DFT results

trigonal ScIn3O3 in P-31m, no. 162 | DFT (r2SCAN) | mean atomic volume: 17.6 Å³ per atom
tetragonal ScNb2Pd in P4/mmm, no. 123 | DFT (r2SCAN) | mean atomic volume: 18.1 Å³ per atom
monoclinic In2VAsSe6 in P2/c, no. 13 | r2SCAN+rVV10 | mean atomic volume: 25.5 Å³ per atom
rhombohedral Li7NiPd12B4 in R3, no. 146 | DFT (r2SCAN) | mean atomic volume: 12.9 Å³ per atom
monoclinic LaTa2NbN6 in P21/c, no. 14 | DFT (r2SCAN) | mean atomic volume: 13.1 Å³ per atom
hexagonal HfCo3B2 in P6/mmm, no. 191 | DFT (r2SCAN) | mean atomic volume: 10.0 Å³ per atom; vs observed: volume 10.27 Å³/atom (diffraction)
orthorhombic MnFe11B6 in Fmm2, no. 42 | DFT (r2SCAN) | mean atomic volume: 9.2 Å³ per atom
orthorhombic Re2Si in Fddd, no. 70 | DFT (r2SCAN) | mean atomic volume: 13.6 Å³ per atom
triclinic InBS3 in P-1, no. 2 | DFT (r2SCAN) | mean atomic volume: 20.0 Å³ per atom
LaV3O6 in P42/n | r2SCAN+U | mean atomic volume: 11.2 Å³ per atom
monoclinic Mn2Au3Si in P21/m, no. 11 | DFT (r2SCAN) | mean atomic volume: 17.2 Å³ per atom
orthorhombic HfMoO5 in Pbcm, no. 57 | r2SCAN+rVV10 | mean atomic volume: 12.5 Å³ per atom
monoclinic InGaIrS5 in P2/m, no. 10, no spin | r2SCAN+rVV10 | mean atomic volume: 19.4 Å³ per atom
orthorhombic Ti2ReAl in Cmcm, no. 63 | DFT (r2SCAN) | mean atomic volume: 15.4 Å³ per atom
orthorhombic CaHfO in Pmmn, no. 59, no spin | DFT (r2SCAN) | mean atomic volume: 17.1 Å³ per atom
trigonal ZnScO in P-3, no. 147 | DFT (r2SCAN) | mean atomic volume: 13.8 Å³ per atom